GGA-PBEsol predicts that a N$_{\mathrm{O}}$ center (next to 2 Mo) in molybdic oxide (MoO$_3$) in Pnna (1 out of 24) has a substitution energy of 4.75 eV.
HISS gives magnesium metasilicate perovskite a calculated widest gap near the Fermi level of 9.450 eV and a calculated gap between filled and empty levels of 9.450 eV. In experiments on MgSiO3 (enstatite, Pbca), the band gap is 8.8 eV (300 K, normal-incidence specular reflectance).
PET-OMat-S (machine-learned potential) predicts that B$_8$Cr$_7$Mo$_8$Ni in Cm has a transverse speed of sound in a polycrystal of 4.246 km/s and an elastic Debye temperature of 635.8 K.
GGA-PBEsol predicts that Al$_2$InZr in I$\bar{4}$m2 has a density of states within about 0.4 eV of the Fermi level of 0.359 states/eV per atom.
r²SCAN gives a neutral S-on-W antisite (site 2 of 3) in W3MoS2Te6 in Pmm2 (48-atom cell, from the pure elements) (remark: doubtful: it includes the strain energy of another functional's geometry) a formation energy of 3.96 eV.
MS0 gives AsSZr (100) in Immm (8.9 Å thin film) a work function of 4.08 eV.
r²SCAN gives Al$_3$Y$_4$Zn (110) in P4/mmm (12.4 Å thin film) a work function of 3.53 eV.
HSE06 gives L12 ytterbium trialuminide (311) (7.6 Å thin film) a calculated band gap of 0.00 eV. As measured, bulk YbAl3 (Pm-3m) has a band gap of 0 eV (a metal, no gap).
HSE06 predicts that a neutral V$_{\mathrm{B}}$ center (site 4 of 4) in B$_6$N$_5$P in Pmm2 (48-atom supercell, elemental reference states) (remark: doubtful: it includes the strain energy of another functional's geometry) has a formation energy of 0.23 eV.
HSE06 gives Ba$_3$O$_6$Sb in R$\bar{3}$ a density of states within about 0.4 eV of the Fermi level of 0.557 states/eV per atom.
LDA gives Ir$_2$Pt (010) in Cmcm (11.6 Å thin film) (remark: doubtful: it includes the strain energy of another functional's geometry) a surface energy of 2.70 J/m2.
r²SCAN gives Cr$_4$N (010) in Fdd2 (9.2 Å thin film) a density of states within about 0.2 eV of the Fermi level of 0.858 states/eV per atom.